crystal	space group	functional	result	experimental value
cubic Ge1 N4 Si2	Fd-3m	PBE	volume 9.0 Å³/atom	-
Ba4XeF14	I4/m	HSE06	formation energy -2.65 eV/atom	-
monoclinic Li1 Mn2 S4 Y1	P2/m	r²SCAN	density 3.68 g/cm³; cohesive energy 4.56 eV/atom	-
monoclinic B2 F7 Rb1	C2	r²SCAN	electronic permittivity by r2SCAN 1.68	-
Be2ScF7	Pa-3	PBE0	calculated band gap 10.34 eV	-
hexagonal Be3 K1 Na2 Sb3	P-62m	HSEsol	magnetic moment 0.00 μB/atom	-
triclinic Hf6 N2 O9	P1	PBE	volume 12.5 Å³/atom	-
monoclinic sodium hexafluoroscandate	-	r²SCAN	volume 12.9 Å³/atom	volume 13.20 Å³/atom (diffraction)
NaMgAlI6	P-1	r²SCAN	formation energy -1.06 eV/atom	-
monoclinic Mo3 O14 P2	C2	r2SCAN+U	formation energy -2.06 eV/atom	-
orthorhombic F3 Hg1 Tl1	Pnma	HSE06	calculated band gap 2.61 eV	-
NaBe2(BO3)Cl2	R32	HSE06	calculated least direct gap 7.10 eV	-